Computed values

* GeSi2N4(010) surface [P2_1/m], 7.4-Å-thick slab: HSE06 hybrid DFT calculated minimum direct band gap 2.298 eV
* epsilon-indium monoselenide, two-dimensional (2D) nanosheet, 3 ML: PBE+D3(BJ) calculated minimum direct band gap 0.885 eV [experiment: InSe (P-6m2): optical gap = 2.84 eV (film, 1 layer, 300 K, photoluminescence)]
* YScInN3 [Imm2], (010) surface, 9.5 Å film: HSEsol calculated minimum direct band gap 2.524 eV
* rutile TiO2 [P42/mnm], (100) surface, 11.5 Å film: HSE06 hybrid DFT calculated minimum direct band gap 3.657 eV [experiment: bulk TiO2 (rutile, P42/mnm): smallest direct gap = 3.2 eV]
* orthorhombic ZnGeN2 [Pna21], (010) surface, 9.6 Å film: HSE06@PBE calculated minimum direct band gap 3.029 eV [experiment: bulk ZnGeN2 (orthorhombic, Pna21): band gap = 3.3 eV]
* Zr3TiSe8 (zirconium titanium selenide) [Pmm2], two-dimensional (2D) nanosheet, layer number N = 1: HSE03 (remark: doubtful: differences from other cells or methods may come from unequal k-meshes, smearings or other settings) calculated minimum direct band gap 1.246 eV
* germanium carbide [P6_3/mmc], two-dimensional (2D) nanosheet, 4 ML: HSE06@PBE calculated minimum direct band gap 1.278 eV
* Hf4ZrSe10 [C2/m], sheet, 2 layers: DFT-LDA calculated minimum direct band gap 0.523 eV
* monoclinic gallium(III) sulfide(010) surface, 9.8-Å-thick slab: DFT (PBE) calculated minimum direct band gap 1.826 eV [experiment: bulk Ga2S3 (Cc): band gap = 3.4 eV]
* wurtzite indium antimonide(11-20) surface, 7.0-Å-thick slab: DFT (PBE) calculated minimum direct band gap 1.122 eV [experiment: bulk InSb (F-43m): band gap = 0.16 eV]
* Sn3SeTe2(10-10) surface [P-3m1], 15.1-Å-thick slab: DFT-LDA (remark: doubtful: the gap is so narrow that the bands may be crossed or inverted) calculated minimum direct band gap 0.118 eV
* wurtzite gallium arsenide(10-10) surface, 6.9-Å-thick slab: HSE06@PBE calculated minimum direct band gap 1.846 eV [experiment: bulk GaAs (zincblende, F-43m): band gap = 1.5 eV]
* Y3In2N5 (yttrium indium nitride) [R-3m], (11-20)-oriented surface, 5.2-Å-thick slab: HSE06 hybrid DFT calculated minimum direct band gap 0.775 eV
* α-GeSe [Pnma], sheet, 1 layer: HSE06@PBE calculated minimum direct band gap 1.617 eV [experiment: GeSe (Pnma): smallest direct gap = 1.52 eV (nanostructure, 4 layers, diffuse reflectance)]
* MgZnO2 (magnesium zinc oxide) [P3m1], (11-20)-oriented surface, 8.2-Å-thick slab: HSE06 hybrid DFT calculated minimum direct band gap 3.802 eV [experiment: MgZnO2 (alloy, P63mc): band gap = 4.5 eV (film)]
* SiGe(11-20) surface [R3m], slab thickness 9.9 Å, H-passivated: HSE06@PBE calculated minimum direct band gap 1.583 eV